Computed values

Calculations on CrB-type CuZr with GGA-PBE (remark: doubtful: it includes the strain energy of another functional's geometry) yield a ΔE relative to Cm of 4.99 meV per atom.
Calculations on Sb4STe5 [Pm] (-1.5% uniaxial strain along [001]) with PET-OMat-S+D3(BJ) (machine-learned potential) yield a volume per atom of 30.3 Å³ per atom.
With GGA-PBE, we obtain for monoclinic IrPt2NiSi4 [Pm, #6] (+1.5% biaxial strain in the (100) plane) a volume per atom of 14.7 Å³ per atom.
Experiment gives unstrained SnO2 (rutile, P42/mnm) a band gap of 3.7 eV (0 K). With HSE, we obtain for SnO2 [P42/mnm] (on the lattice of TiO2) a calculated direct gap Eg,dir of 4.501 eV.
With PBE+D3(BJ), we obtain for rhombohedral In3Al4P3As4 [R3m, #160] a me* of 0.09 mₑ.
Measurements on ZnTiO3 (R-3) find a formation enthalpy of -309.1 kcal/mol, or -2.681 eV/atom (298 K). With GGA-PBE, we obtain for LiNbO3-type zinc metatitanate (remark: doubtful: it includes the strain energy of another functional's geometry) a formation energy from the elements of -2.34 eV/atom.
Calculations on cubic Pb3SnO [Pm-3m, #221] with GGA-PBEsol (remark: without LO-TO splitting) yield a top zone-centre optical mode of 101 cm-1.
Calculations on tetragonal manganese dioxide [P4_2nm, #102] (+2% biaxial strain in the (001) plane) with GGA-PBE (remark: doubtful) yield a me* of 1.45 mₑ.
With PBE+D3(BJ), we obtain for rhombohedral AgLi5AlSn [R3m, #160] a formation energy from the elements of -0.27 eV/atom.
With GGA-PBEsol, we obtain for cubic CaPbPt6O8 [Pm-3, #200] a density of states N(E) averaged over approximately EF ± 0.4 eV of 0.218 states/eV per atom.
As measured, Mg3As2 (cubic, Ia-3) has a band gap of 2.6 eV. With GGA-PBEsol, we obtain for cubic magnesium arsenide [Pn-3m, #224] a calculated E_gap of 0.60 eV.
Calculations on Cs2NiO2 [I4/mmm] (-1.6% biaxial strain in the (001) plane) with GGA-PBEsol yield a volume per atom of 24.9 Å³ per atom.
With GGA-PBEsol, we obtain for a sheet of VS2 (+1.2% biaxial strain in its plane) a ⟨dNN⟩ of 2.339 Å, a geometric thickness (center to center of the outermost atoms) of 2.921 Å, a minimum distance from V to its nearest neighbors of 2.339 Å and a longest V bond length in the first coordination shell of 2.339 Å.
With MACE-MPA-0 (machine-learned potential), we obtain for orthorhombic Ni2SiAs [Pmn2_1, #31] a lowest zone-center optical phonon frequency (negative if imaginary) of 103.2 cm-1.
Calculations on rhombohedral Ni4GeSi3 [R3, #146] with PET-OMat-S (machine-learned potential) yield a compression modulus of 163 GPa.
With GGA-PBE, we obtain for trigonal CdZnTe2 [P3m1, #156] (+1% biaxial strain in the (0001) plane) a me* of 0.06 mₑ.
Calculations on GeSi2C2Sn [P3m1] with SevenNet-l3i5 (machine-learned potential) yield a volume per atom of 15.6 Å³ per atom.
With optB86b-vdW, we obtain for cubic HfGe [Fm-3m, #225] a volume per atom of 19.9 Å³ per atom.
Calculations on TaNb3As2P2 [Cm] with GGA-PBE yield a cell parameter a of 12.08 Å, a unit-cell edge length b of 3.403 Å, a lattice constant c of 6.824 Å, a crystal density of 8.280 g/cc, a ⟨dNN⟩ of 2.561 Å and an interaxial angle β in the conventional cell of 106.2 deg.
Calculations on tetragonal CsInZr2O6 [P4/mmm, #123] with GGA-PBE yield a volume per atom of 14.6 Å³ per atom.
With r²SCAN, we obtain for tetragonal Ba3HfZr2O9 [P4/mmm, #123] (on the lattice of Ba3HfTi2O9) a ⟨dNN⟩ of 2.196 Å and a mean distance between the zirconium site and the 6 closest atoms of 2.033 Å.
With PBE+U, we obtain for Tm2Mn3Sb3O14 [C2/m] a volume per atom of 12.3 Å³ per atom.
Calculations on trigonal MgZn2O3 [P-3m1, #164] (at 6 GPa) with PBE+D4 (remark: without LO-TO splitting) yield a top zone-centre optical mode of 578 cm-1.
Calculations on orthorhombic CsYCdSe3 [Cmcm, #63] (+1.2% shear strain between [010] and [001]) with GGA-PBEsol yield a hole effective mass mh* harmonically averaged over directions of 0.445 mₑ, a total energy per atom referenced to zero strain of 0.098 meV per atom and a shear component of the stress tensor of 0.089 GPa.
Calculations on InGa [Aem2] with revPBE yield a density of states N(E) averaged over approximately EF ± 0.2 eV of 0.267 states/eV per atom.
Calculations on tetragonal Mg3F2Br4 [I4/mmm, #139] with HSE06@PBE yield a calculated direct gap Eg,dir of 4.476 eV.
Calculations on orthorhombic Sr4ZrTi3O12 [Pmmm, #47] (+1% biaxial strain in the (010) plane, other dimensions held) with PET-MAD-S 1.6 (machine-learned potential) yield a total energy per atom referenced to zero strain of 3.223 meV per atom and an average in-plane stress (tensile positive) of 3.979 GPa.
With PET-OMAD-S (machine-learned potential), we obtain for hexagonal lutetium monoselenide [P6_3mc, #186] an energy relative to the rock-salt phase of 319.2 meV per atom.
In the lab, HfPd3 (P63/mmc) shows a formation enthalpy of -354 kJ/mol. With r2SCAN+SOC, we obtain for D024 HfPd3 (remark: doubtful: it includes the strain energy of another functional's geometry) a formation energy from the elements of -0.89 eV/atom.
With PET-MAD-S 1.6 (machine-learned potential), we obtain for silicon-XII (+2% biaxial strain in the (0001) plane, other dimensions held) a total energy per atom referenced to zero strain of 9.414 meV per atom and an average in-plane stress (tensile positive) of 4.015 GPa.
With GGA-PBEsol, we obtain for monoclinic Sn5CdO6 [Cm, #8] a formation energy from the elements of -1.17 eV/atom.
Calculations on HfTaC2 [R-3m] (on the lattice of HfZrC2) with GGA-PBE yield a density of states N(E) averaged over approximately EF ± 0.2 eV of 0.307 states/eV per atom and an average Fermi velocity of 6.927 10⁵ m/s.